Calculated properties

r2SCAN+U predicts that KMnVO4 [I-4] has a volume per atom of 17.3 A^3/atom. Experiment gives KMnVO4 (P21/c) a volume of 14.10 Å³/atom (293 K, diffraction).

r2SCAN meta-GGA predicts that As2 Ca2 Mg1 Mn2 O2 [I-4m2, No. 119] has a volume per atom of 16.7 A^3/atom.

r2SCAN meta-GGA predicts that Br1 Cs1 I1 [I4/mmm, No. 139] has a volume per atom of 50.1 A^3/atom.

r2SCAN meta-GGA gives Cl2 I2 Tc1 [P2/c, No. 13] a volume per atom of 32.9 A^3/atom.